Simulation summary

compound  symmetry  case  method  result  measured
ZrSiO4  I41/amd  -  PW91  cell volume per atom 11 Å^3/atom  volume 10.97 Å³/atom (diffraction)
LiBi  P4/mmm  at 4 GPa  DFT (PBEsol)  relative volume change -8.424 %  -
CsIn4Se3  P4/mmm  -  PET-OMAD-S (machine-learned potential)  enthalpy of formation -0.3 eV atom⁻¹  -
CuAu-ordered GaAlN2  P-4m2  -  revTPSS  directional harmonic mean hole mass ⟨1/mh*⟩⁻¹ 0.492 m_e  -